DFT results

When Lu4Ti3O12 (lutetium titanium oxide) (No. 148) is calculated with PBEsol, the atomic volume is 11.0 Å³/atom.
When Ge3Si2 (R3m) (-2.4% biaxial strain in the (0001) plane) is calculated with GFN1-xTB (tight binding), the atomic volume is 22.6 Å³/atom.
When CaMgGe (F-43m) (-1% biaxial strain in the (111) plane) is calculated with r2SCAN, the atomic volume is 25.5 Å³/atom.
When SrGaSn (P63/mmc) is calculated with PBEsol, the enthalpy of formation is -0.59 eV atom⁻¹.
When ordered GeS0.375Se0.5Te0.125 (No. 6) (shear strain of +4.5% between the [001] and [010] directions) is calculated with PBE0@PBE, the theoretical minimum direct band gap is 1.660 eV.
We ran PBE on AlTaO4 (aluminum tantalate) (No. 12) (ε_biax = -3% in the (001) plane) (remark: doubtful) and found that its harmonic average of the effective mass of holes over crystal directions is 2.401 m0.
We ran PBE+U on CoTeO2F2 (C2/c) and found that its atomic volume is 13.0 Å³/atom.
We ran PBE+D3(BJ) on ordered Mg0.25Zn0.75O (No. 12) (remark: doubtful: it includes the strain energy of another functional's geometry) and found that its enthalpy of formation is -1.71 eV atom⁻¹.
When ordered Cd0.5Zn0.5Se (No. 115) is calculated with PBE (remark: doubtful), the average electronic part of the relative permittivity is 8.068 and the n_∞ (orientational average) is 2.840.
We ran GFN1-xTB (tight binding) on a nanosheet of WS2 (tungsten disulfide) (isotropic in-plane strain of +4.8%) and found that its theoretical minimum direct band gap is 1.470 eV.
We ran PBE on CaCN2 (calcium cyanamide) (No. 166) (shear strain of +4.5% between the [0001] and [1-100] directions) and found that its theoretical E_g is 3.60 eV.
We ran PBE on Pt (platinum) (No. 225) and found that its elastic stiffness constant C44 is 72.19 GPa, its isotropic Poisson ratio (VRH) is 0.389, its longitudinal sound velocity v_l (polycrystalline) is 4.000 km/s, its polycrystalline transverse sound velocity is 1.705 km/s and its elastic-constant Debye temperature T_D is 229.8 K. Experimentally, it has a C44 of 76.5 GPa (fcc), a Poisson's ratio of 0.39 (298 K), a longitudinal speed of sound of 4.08 km/s (ultrasonic), a transverse speed of sound of 1730 m/s (293 K) and a Debye temperature of 240 K (low-temperature value).
We ran PBE on Sc2PBr (No. 123) (pressurized to 4 GPa) (remark: without LO-TO splitting) and found that its highest phonon wavenumber at q = 0 (without LO–TO splitting) is 218 cm^-1.
We ran r2SCAN on MgCuO2 (magnesium copper oxide) (No. 166) (remark: doubtful: it includes the strain energy of another functional's geometry) and found that its enthalpy of formation is -1.75 eV atom⁻¹.
When ordered Ga1.5Al0.5O3 (No. 146) (under biaxial strain of +1.6% in the (0001) plane, other dimensions fixed) is calculated with r2SCAN+D4, the CBM effective mass is 0.28 m0.
We ran LDA on ordered W0.5Mo0.5SeTe (No. 156) and found that its theoretical E_g is 0.58 eV.